Computed values

compound & symmetry & functional & result & measured \\
\hline
BiLiO$_2$ & C2/c & r2SCANh & computed least direct gap 2.92 eV; density 6.77 g/cm³; energy above competing phases 64 meV/atom & - \\
Ba$_2$GeO$_4$ & Pnma & r2SCANh & computed least direct gap 5.89 eV; density 5.79 g/cm³; energy above competing phases -62 meV/atom & density 5.71 g/cm³ (orthorhombic) \\
Y2Zr4O11 & Cm & HSE06 & computed least direct gap 5.81 eV & - \\
LiAl2TaN4 & Pmn21 & HSE06 & computed least direct gap 4.86 eV; computed band gap with spin-orbit coupling 4.60 eV & - \\
Li5Ag3Mg4Ge4Te16 & P-4 & HSE06 & computed least direct gap 1.61 eV & - \\
Ta$_2$Lu$_3$NaRb$_4$O$_{12}$ & P222$_1$ & r2SCANh & computed least direct gap 4.95 eV; density 6.51 g/cm³; energy above competing phases 41 meV/atom & - \\
MoLiO$_2$ & P-1 & HSE06 & computed least direct gap 1.90 eV; density 6.17 g/cm³; energy above competing phases -20 meV/atom & - \\
In$_5$Tl$_6$AuCs$_8$ & P6$_3$/m & HSE06 & computed least direct gap 0.92 eV; computed band gap with spin-orbit coupling 0.56 eV & - \\
BiMgSrH & P4/nmm & HSE06 & computed least direct gap 1.44 eV; density 5.54 g/cm³; energy above competing phases -9 meV/atom & - \\
V$_3$Ta$_3$Bi$_2$S$_{12}$ & Amm2 & HSE06 & computed least direct gap 0.46 eV; density 6.09 g/cm³; energy above competing phases 101 meV/atom & - \\
MoWSe$_2$S$_2$ & Pm & HSE06 & computed least direct gap 1.98 eV & MoWSe2S2 (alloy, P63/mmc): optical gap 1.74 eV (nanostructure, UV-Vis absorbance) \\
SnGeTeSe & R3m & HSE06 & computed least direct gap 0.62 eV & - \\